Calculated properties

1. platinum palladium nickel silicide (PtPd2NiSi4) [Pm, monoclinic]: PET-OMat-S (machine-learned potential) mean atomic volume 14 Å3/atom
2. cadmium metastannate (CdSnO3) [R32, rhombohedral], (11-20) plane strained biaxially by +2%: HSE06@PBE calculated lowest direct bandgap 1.735 eV; vs expt.: unstrained CdSnO3 (Pnma): band gap 3.0 eV (powder)